Calculated properties

- orthorhombic K2P3 (#69): DFT-HSE06 calculated least direct gap 1.28 eV
- Li2SiO3 (Cmc21): r2SCANh calculated least direct gap 7.35 eV, density 2.57 g/cm³, energy above competing phases -41 meV/atom; vs observed: density = 2.52 g/cm³
- rhombohedral sodium metathioborate (NaBS2) (#167): DFT-HSE06 calculated least direct gap 3.50 eV
- hexagonal zinc titanium nitride (ZnTiN2) (#186): DFT-HSE06 calculated least direct gap 2.43 eV
- demicheleite-(I) (BiSI) (Pnma): DFT-HSE06 calculated least direct gap 2.59 eV; vs observed: smallest direct gap = 1.63 eV (room-temperature photoluminescence peak)
- rhombohedral barium zirconium selenide (BaZrSe3) (#148): DFT-HSE06 calculated least direct gap 2.65 eV
- tetragonal PdMnTl2F6 (#123): DFT-HSE06 calculated least direct gap 3.05 eV, density 7.13 g/cm³
- LiCr2F6 (C2/c): r2SCAN+U calculated least direct gap 1.24 eV